B2AsSb [R3m], +2% uniaxial strain along [0001] by GGA-PBEsol => strain energy 5.213 meV atom⁻¹, stress along the uniaxial loading direction (positive for tension) 5.415 GPa
NaBi [P4/mmm], at 1 GPa by revPBE => min. optical phonon freq. at Γ (imag. as negative) 102.0 cm-1
alpha-silicon nitride, +2.4% biaxial strain in the (10-10) plane by DFT-LDA => CBM effective mass 0.56 m0; vs experiment: Si3N4 (amorphous): electron mass = 0.5 m_e (film, approximate value)
manganese sulfide [R-3m], -0.8% uniaxial strain along [0001] by WC => largest atomic spin magnetic moment 4.097 Bohr magnetons, strain energy 0.328 meV atom⁻¹, stress along the uniaxial loading direction (positive for tension) -0.771 GPa; vs experiment: unstrained MnS (α, Fm-3m): ordered moment = 5 μB (for Mn, 4.2 K)
CuBiPCl [Pmn21] by revPBE+D3(BJ) => CBM effective mass 0.24 m0
Ca3CoGe2O8 [C2/c] by PBE+U => net magnetization 0.00 Bohr magnetons per atom
Ga5AlP5As [Cm] by DFT-LDA => d_min(Al–first shell) 2.372 Å, longest Al bond length in the first coordination shell 2.485 Å
indium arsenide [P63mc], on the lattice of InSb by vdW-DF-C09 => bulk modulus B 17 GPa; vs experiment: unstrained InAs (F-43m): bulk modulus = 57.9 GPa (from measured elastic constants)
Na6AsPSe8 [P-4], -1.5% biaxial strain in the (001) plane by HSE06@PBE => computed direct gap Eg,dir 1.459 eV
Ga3AlPAs3 [Cm] by PBEsol+D3 => CBM effective mass 0.08 m0
CdZnTe2 [P63mc] by GGA-PBE => formation enthalpy -0.44 eV/atom
Na2TaNbO6 [R-3] by GGA-PBE => volume per atom 12.2 Å3/atom
Li4GeO4 [P-1] by GGA-PBE (remark: doubtful: it includes the strain energy of another functional's geometry) => formation enthalpy -1.94 eV/atom
rock-salt LiCl [Fm-3m], +2% biaxial strain in the (110) plane, other dimensions held by PET-OMAD-S (machine-learned potential) (remark: without LO-TO splitting) => maximum zone-center phonon frequency (no LO-TO splitting) 186 cm-1; vs experiment: LiCl (Fm-3m): highest zone-centre phonon = 201 cm⁻¹ (film, far-infrared transmission)
GaAlPSb [P3m1], +3% biaxial strain in the (0001) plane by PBE+D3(BJ) => strain energy 17.43 meV atom⁻¹, mean biaxial stress (tension positive) 3.625 GPa
skutterudite LaRu4P12 by r²SCAN+D3(BJ)-ATM => volume per atom 15.4 Å3/atom
tin monosulfide, isolated sheet, +3.2% uniaxial strain along a shortest lattice vector by GGA-PBE (remark: doubtful: the k-points may have missed a band edge, or a crossing of bands) => E_vac − E_CBM 3.30 eV
Cd2SeTe [P-4m2] by r²SCAN+rVV10 (remark: doubtful: it includes the strain energy of another functional's geometry) => structural energy difference relative to the R3m form -4.80 meV atom⁻¹
PZT 50/50 [Fm-3m], at 2.5 GPa by GGA-PBE => volume per atom 13.3 Å3/atom
Ge3Sn [P-3m1], -0.8% biaxial strain in the (0001) plane by PBE0 (remark: doubtful: the step to a band edge, which was taken from another method's bands, may not hold here) => computed direct gap Eg,dir 0.295 eV
Hg2SSe [P3m1] by GGA-PBE => min. optical phonon freq. at Γ (imag. as negative) 22.82 cm-1
WMoS3Se [P3m1] by PBE+D3(BJ) (remark: doubtful) => CBM effective mass 0.68 m0
Sn3Si5Ge8 [Cm], Cm order with 50% unlike pairs by PET-OMat-S (machine-learned potential) => Voigt–Reuss–Hill shear modulus 39.57 GPa, VRH Young's modulus 96.99 GPa, Poisson's ratio (Hill) 0.225, empirically predicted hardness HV 5.976 GPa, longitudinal sound velocity vl (polycrystalline) 4.958 km/s, S-wave velocity of the polycrystalline material 2.952 km/s
Au2SrSnO4 [P-3m1], +1.2% biaxial strain in the (10-10) plane by DFT-LDA => cell parameter along the c axis 12.33 Å, calculated density 8.310 g/cc, average nearest-neighbor distance ⟨dNN⟩ 2.044 Å, d_min(Sr–first shell) 2.410 Å, longest Sr bond length in the first coordination shell 2.414 Å, ε⊥ (normal to the (10-10) plane) -1.735 %
Sn2GeSiO6 [R3] by GGA-PBEsol => calculated density 5.099 g/cc, average nearest-neighbor distance ⟨dNN⟩ 1.874 Å, a 4.849 Å, cell parameter along the c axis 20.82 Å, ⟨d⟩ from the Sn site to its 3 NNs 2.142 Å
Sr2Ca2As2O [Cmm2], -1% biaxial strain in the (100) plane by GGA-PBEsol => CBM effective mass 0.25 m0
hcp cadmium, at 6 GPa by DFT-LDA => volume per atom 19.0 Å3/atom; vs experiment: Cd (P63/mmc) at ambient pressure: volume = 21.59 Å³/atom (diffraction)
CsLiPb2Cl6 [P4/mmm], at 1.5 GPa by DFT-LDA => mh* (harmonic average over directions) 0.308 m0
Sr2GaAl2Ge [Pmm2], +1.5% biaxial strain in the (100) plane by GGA-PBEsol => N(E) within ~0.2 eV of EF 0.358 states/eV per atom, strain energy 3.163 meV atom⁻¹, mean biaxial stress (tension positive) 1.430 GPa
Pt3Hg3Ga2 [Pm] by GGA-PBE => calculated density 13.14 g/cc, average nearest-neighbor distance ⟨dNN⟩ 2.650 Å, a 5.087 Å, lattice constant b 4.024 Å, cell parameter along the c axis 8.238 Å, ∠(a, c) of the conventional cell 96.24 °
1T-titanium diselenide [P-3m1], -1.6% biaxial strain in the (0001) plane by DFT-LDA => N(E) within ~0.2 eV of EF 0.334 states/eV per atom, mean magnitude of the group velocity on the Fermi surface 4.203 10⁵ m/s, strain energy 4.793 meV atom⁻¹, mean biaxial stress (tension positive) -2.367 GPa
YLuAl2O6 [R3] by r²SCAN => CBM effective mass 0.50 m0